First-principles data

DFT (PBEsol) gives Li2Rb2SSe (P4mm) a V/N of 24.5 Å3/atom. BEEF-vdW gives MgHg4S4Te (Imm2) a V/N of 28.7 Å3/atom. optB88-vdW predicts that α-tin has a V/N of 37.5 Å3/atom. Experimentally, Sn (Fd-3m) has a volume of 34.19 Å³/atom (diffraction). r²SCAN+rVV10 gives Zr2Cr3Ir (R-3m) a V/N of 15.2 Å3/atom. hybrid DFT (HSE06) gives CrTaSiC3 (P3m1) a V/N of 12.0 Å3/atom. DFT (r2SCAN) gives AgKO2 (C2/c) a V/N of 19.7 Å3/atom. DFT (PBEsol) gives Sn2InSb (R3m) a V/N of 28.1 Å3/atom. AM05 predicts that Ga8P4As3Sb (P3m1) has a V/N of 22.1 Å3/atom. DFT (PBEsol) predicts that TiSr2O3F2 (P4/nmm) has a V/N of 13.8 Å3/atom. hybrid DFT (HSE06) gives ε-titanium monoxide (biaxial ε_∥ = -0.8%, (10-10) plane) a V/N of 10.0 Å3/atom. In the lab, unstrained TiO (Fm-3m) shows a volume of 9.11 Å³/atom (diffraction). rVV10 predicts that rhombohedral zinc indium sulfide (biaxial ε_∥ = +1%, (0001) plane) has a V/N of 24.1 Å3/atom. In the lab, unstrained ZnIn2S4 (R3m) shows a volume of 22.65 Å³/atom (diffraction). DFT (PBEsol) gives Zn5MgSe6 (Cm) a V/N of 23.0 Å3/atom. DFT (r2SCAN) gives In2ZnCo6Sc3 (C2/m) a V/N of 14.1 Å3/atom. DFT (PBEsol) gives Ag2S (silver sulfide) (P212121) a V/N of 17.4 Å3/atom. Experimentally, Ag2S (P21/c) has a volume of 18.90 Å³/atom (diffraction). DFT (r2SCAN) predicts that Hf2MgN (C2/m) has a V/N of 17.2 Å3/atom. r²SCAN+D3(BJ) predicts that 1T-hafnium disulfide (+1% axial strain in the [1-100] direction) has a V/N of 22.3 Å3/atom.